Computed values

| crystal | symmetry | method | remark | result | lab value |
|---|---|---|---|---|---|
| WTeS | P63mc | r2SCAN+D4 | - | volume 21.5 Å³ per atom | - |
| MnSe2Zn | Pna2_1 | r2SCAN+rVV10 | - | magnetic moment 0.00 μB per atom | - |
| Co2K5S6 | Cm | DFT-r2SCAN | - | largest atomic moment 2.63 μB; magnetisation 0.00 T; lead of parallel spins over the best other order -25 meV per magnetic atom | - |
| BN | R3m | DFT-r2SCAN | without LO-TO splitting | highest zone-center phonon 1270 cm⁻¹ | BN (hexagonal, AA' stacking, P63/mmc): highest zone-centre phonon = 1367 cm⁻¹ (infrared spectroscopy) |